Computed values

Within GGA-PBEsol, Ti₂WRu (P4/mmm) is found to have a C13 of 149.9 GPa, a C33 of 341.9 GPa, a C44 of 95.46 GPa, a Poisson's ratio (Voigt–Reuss–Hill average) of 0.314, a longitudinal wave speed cL in a polycrystal of 5.670 km/s and an aggregate shear-wave velocity VS of 2.955 km/s.
Within GGA-PBEsol, yttrium-site rhodium (Rh_Y) in M'-yttrium tantalate (1 in every 4 substituted) is found to have a calculated widest DOS gap near the Fermi level EF of 1.583 eV and a calculated highest occupied to lowest unoccupied eigenvalue gap of 1.583 eV. Experiment gives YTaO4 (P2/c) an optical gap of 5.1 eV (at an unstated temperature, from absorption and luminescence, on a powder).